Within PBE+D3(BJ), GaAlN2 in P3m1, trigonal (+1% biaxial strain parallel to (0001)) is found to have a hole mass (harmonic mean over directions) of 0.558 m_e.

NiIn2 in Fm-3m, cubic was studied in PET-OMat-S (machine-learned potential), where its energy of formation equals -0.1 eV/atom.

Cr2Nb2C3Si in P3m1, trigonal (-1% biaxial strain parallel to (0001)) was studied in DFT (LDA), where its net moment equals 0.1 μB/atom.

Ge2SeTe in R-3m was studied in HSE06@PBE, where its theoretical band gap equals 0.6 eV.

GeSi3O8 in Cmmm, orthorhombic (-2.25% uniaxial strain parallel to [010]) was studied in DFT-r2SCAN, where its theoretical smallest direct gap equals 4.569 eV.

Experimentally, MnPd (P4/mmm) at ambient pressure has a volume of 14.84 Å³/atom (diffraction). Within DFT-PBEsol, MnPd in C2/m, monoclinic (at p = 12 GPa) is found to have a volume of 13 Å³/atom.

InAg4Cd2Sn in R-3m, rhombohedral was studied in DFT-PBE, where its density equals 8.924 g/cm³, its mean distance to the nearest neighbour equals 2.936 Å, its lattice constant a equals 4.922 Å, its lattice constant c equals 23.68 Å and its mean distance from the In site to its 8 nearest neighbours equals 2.980 Å.

PbNb2O6 in R3, rhombohedral was studied in DFT-PBE, where its hole mass (harmonic mean over directions) equals 2.219 m_e.

ferroelectric orthorhombic ZrO2 (+2.4% uniaxial strain parallel to [100]) was studied in DFT (LDA), where its energy relative to the unstrained cell equals 5.833 meV/atom and its uniaxial stress, positive in tension equals 7.247 GPa.

Within MACE-MPA-0 (machine-learned potential), HfNbNO3 in P21, monoclinic is found to have a volume of 12 Å³/atom.

Measurements on ZrS2 (P-3m1) find a formation enthalpy of -135.3 kcal/mol (298 K). ZrS2 in P21/c, monoclinic was studied in PBE+D3(BJ), where its energy of formation equals -1.7 eV/atom.

Within DFT-PBEsol, NaLi3H8N4 in C2 is found to have a shortest distance from N to its first shell of neighbours of 1.031 Å and a longest distance from N to its first shell of neighbours of 1.033 Å.

Within DFT (LDA), SnMoSe4 in P3m1, trigonal (at p = 4 GPa) (remark: doubtful) is found to have a density of states within about 0.2 eV of the Fermi level of 0.265 states/eV per atom.

Within PET-MAD-S 1.6 (machine-learned potential), In3GaAsSb3 in Amm2 is found to have a volume of 32 Å³/atom.

Cs2TaNbO6 in Fm-3m, cubic was studied in DFT-PBEsol, where its lowest optical phonon at the zone centre (negative if imaginary) equals -286.3 cm⁻¹, its mean electronic relative permittivity equals 7.005, its long-wavelength refractive index (mean over directions) equals 2.647 and its birefringence (extraordinary less ordinary index) equals 0.000.

Within PBE0@PBE, a sheet of HfZrSn4S12 (+4% uniaxial strain along a shortest lattice vector, other dimensions held) is found to have a theoretical smallest direct gap of 2.840 eV.

NbW2Mo3 in Cmm2, orthorhombic (-1.5% biaxial strain parallel to (010)) was studied in r2SCAN+rVV10, where its density of states within about 0.2 eV of the Fermi level equals 0.454 states/eV per atom.

Within DFT-PBE, Ag2NiSn in F-43m, cubic is found to have a density of states within about 0.2 eV of the Fermi level of 0.456 states/eV per atom and a mean Fermi velocity of 7.377 10⁵ m/s.

Within DFT-PBE, RuRhAl2 in P4/mmm, tetragonal (-1% uniaxial strain parallel to [110]) is found to have a mean transverse strain of 0.264 %.

Within DFT-PBEsol, BeCdSi2P4 in I-4, tetragonal (at p = 8 GPa) is found to have a theoretical band gap of 1.1 eV.

Within DFT-PBEsol, MnFeNi in P3m1, trigonal is found to have a density of states within about 0.2 eV of the Fermi level of 1.289 states/eV per atom and a mean Fermi velocity of 2.778 10⁵ m/s.

Within DFT-PBEsol, ZrSi2N4 in R3m, rhombohedral is found to have a static permittivity of 30.

Within DFT-r2SCAN, Ni9Zn3O16 in C2 is found to have a largest spin moment on one atom of 1.610 μB.

YLuO3 in I4/mcm, tetragonal was studied in DFT-r2SCAN (remark: doubtful: it includes the strain energy of another functional's geometry), where its energy of formation equals -3.5 eV/atom.

Within PET-MAD-S 1.6 (machine-learned potential), zinc-blende SnS is found to have an energy relative to the Cmcm structure of 361.3 meV/atom.

In the lab, CeO2 (Fm-3m) shows a shear modulus of 82.7 GPa (cubic fluorite, ceramic, ultrasonic shear sound speed and XRD density), a Young's modulus of 249 GPa (fluorite, polycrystal, 298 K), a C11 of 403 GPa (fluorite, single crystal, 298 K), a C12 of 105 GPa (fluorite, single crystal, 298 K) and a C44 of 60 GPa (fluorite, single crystal, 298 K). ceria (CeO2) was studied in DFT (LDA), where its shear modulus (Hill average) equals 87.27 GPa, its Young's modulus (Hill average) equals 229.4 GPa, its elastic constant C11 equals 374.9 GPa, its elastic constant C12 equals 121.4 GPa and its elastic constant C44 equals 67.71 GPa.

Within PET-OMat-S (machine-learned potential), Si3C2Ge in P3m1, trigonal is found to have a volume of 13 Å³/atom.

Within PET-OMAD-S+D3(BJ) (machine-learned potential), BaB6 in Pm-3m, cubic (-3.6% biaxial strain parallel to (110)) is found to have a lowest optical phonon at the zone centre (negative if imaginary) of 198.1 cm⁻¹.

B2NP in R3m, rhombohedral was studied in DFT-PBE, where its lowest optical phonon at the zone centre (negative if imaginary) equals 294.1 cm⁻¹.

Experimentally, MgGeO3 (phase not stated) has a formation enthalpy of -1208.3 kJ/mol (298 K). ilmenite-type MgGeO3 in R-3 was studied in RPBE (remark: doubtful: it includes the strain energy of another functional's geometry), where its energy of formation equals -1.9 eV/atom.

TiN in P63/mmc, hexagonal was studied in RPBE, where its density of states within about 0.2 eV of the Fermi level equals 0.387 states/eV per atom.

In the lab, TaN (hexagonal) shows a formation enthalpy of -251 kJ/mol (298 K). TaN in P63mc, hexagonal was studied in DFT-PBEsol, where its energy of formation equals -0.9 eV/atom.